DFT results

At the r2SCAN level, hexagonal YPtSn (P63mc) shows a heat of formation of -1.13 eV/atom.
According to LDA, BaSr2CaSe4 (P2/m) (remark: doubtful) has a me* of 0.39 m₀.
At the r2SCAN level, tetragonal LaZn3Ga (I4mm) shows a heat of formation of -0.49 eV/atom.
At the LDA level, orthorhombic NbAu2 (Immm) shows a density of electronic states g(E) within roughly 0.2 eV on either side of the Fermi level of 0.587 states/eV per atom and a Fermi velocity averaged over the Fermi surface of 3.818 10⁵ m/s.
At the r2SCAN level, K3Sc3Se2STe3 (Cm) shows an average volume per atom of 28.6 Å3/atom.
At the LAK level, AgNi4Zn5 (P4/mmm) (remark: doubtful: it includes the strain energy of another functional's geometry) shows a heat of formation of -0.12 eV/atom.
According to r2SCAN, hexagonal HfZrTiN3 (P63mc) has a resistivity ρ at 300 K of 24.0 μΩ·cm.
According to PBEsol, orthorhombic HfCuIn (Immm) has a heat of formation of -0.14 eV/atom.
At the PET-OMat-S (machine-learned potential) level, rhombohedral ordered MoGe0.5Sn0.5 (R-3m) shows an average volume per atom of 22.4 Å3/atom.
According to EAM (force field), Pd2Ag2Al (I4/mmm) (+1.5% shear strain between [100] and [001]) (remark: doubtful: it relaxed to a cell whose proportions differ from the given one's by over 8%) has an energy difference ΔE with respect to the unstrained lattice of 0.605 meV/atom and a τ of 0.801 GPa.
According to PBEsol, tetragonal RhCu4Al5 (P4/mmm) has a heat of formation of -0.36 eV/atom.
At the HSE06 level, cubic ordered Ba0.5Ca0.5NbO3 (Fm-3m) (at 7.5 GPa) shows an average volume per atom of 12.7 Å3/atom.
At the PBEsol+DMFT level, Lu2WMo (P4mm) shows a highest long-lived on-site d-electron moment in the paramagnetic (PM) phase of 0.057 Bohr magnetons, a max. instantaneous d moment of 1.734 Bohr magnetons and an effective mass enhancement of 1.026.
At the PET-MAD-S 1.6 (machine-learned potential) level, In3GaAlP5 (R3m) (remark: without LO-TO splitting) shows an ω_max(Γ) of 445 1/cm.
At the GFN1-xTB (tight binding) level, orthorhombic V3C2N (Immm) shows an average volume per atom of 8.6 Å3/atom.
According to r2SCAN, orthorhombic LaNi2PC (Cmcm) (remark: without LO-TO splitting) has an ω_max(Γ) of 656 1/cm.
At the B3PW91 level, FeSi-type RuGe (biaxially strained by +1.5% in the (111) plane) (remark: doubtful) shows a calculated smallest direct gap of 1.074 eV. When unstrained RuGe (B20 cubic, P213) is measured, the band gap is 0.15 eV (ceramic, electrical resistivity).
At the MACE-MPA-0 (machine-learned potential) level, tetragonal Ta2W2Ti (I4mm) (remark: without LO-TO splitting) shows an ω_max(Γ) of 234 1/cm.
According to r2SCAN, orthorhombic Hf2NiSi2 (Immm) has an average volume per atom of 15.4 Å3/atom.
At the r2SCAN+D3(BJ)-ATM level, rhombohedral ordered Ga0.4Sc0.6N (R3m) (using the Ga2Al3N5 cell parameters) shows a calculated bandgap of 3.32 eV.
At the PBEsol level, orthorhombic Ti3V3MoW2Co3 (Imm2) shows a compression modulus of 221 GPa.
At the PET-OMAD-S (machine-learned potential) level, In3Al2N5 (I-4m2) shows a compression modulus of 156 GPa.
According to r2SCAN+D3(BJ), ZrSnPt3Se10 (P3m1) (at 1.5 GPa) (remark: without LO-TO splitting) has an ω_max(Γ) of 271 1/cm.
According to r2SCAN+D3(BJ), trigonal TiZrPtS6 (P3m1) has a compression modulus of 44 GPa.
According to PBEsol, hexagonal PbZnSSe (P63mc) has a static k value of 11.5.
According to GFN1-xTB (tight binding), tetragonal ordered In0.6Ga0.4P (I-4m2) has a modulus of rigidity (Hill average) of 30.96 GPa, a modulus of elasticity (Hill average) of 81.23 GPa, a second-order elastic constant C11 of 118.7 GPa, a second-order elastic constant C12 of 38.29 GPa, a second-order elastic constant C13 of 58.05 GPa and a second-order elastic constant C33 of 100.8 GPa.
According to PET-OMAD-S+D3(BJ) (machine-learned potential), double perovskite LiLa2NbO6 has an average volume per atom of 12.7 Å3/atom.
At the PBEsol level, MgGa2Se4 (I-42m) shows a heat of formation of -0.74 eV/atom.
At the HSE06 level, hexagonal Ti3C2P (P63/mmc) shows a density of electronic states g(E) within roughly 0.4 eV on either side of the Fermi level of 0.275 states/eV per atom.
At the PBEsol level, hexagonal Li6AsBi (P-6m2) shows an average volume per atom of 18.1 Å3/atom.
According to HSE06, Sr2Pd (I4/mmm) has a second-order elastic constant C13 of 9.01 GPa, a second-order elastic constant C33 of 37.50 GPa, a second-order elastic constant C44 of 8.77 GPa, a polycrystalline Poisson's ratio ν (Hill average) of 0.275, an aggregate compressional wave velocity VP of 2.936 km s⁻¹ and a transverse sound velocity vt of the polycrystalline aggregate of 1.636 km s⁻¹.
According to r2SCAN, ZrCoNiSi2 (I-4m2) (-2% uniaxial strain along [001]) has an average volume per atom of 13.5 Å3/atom.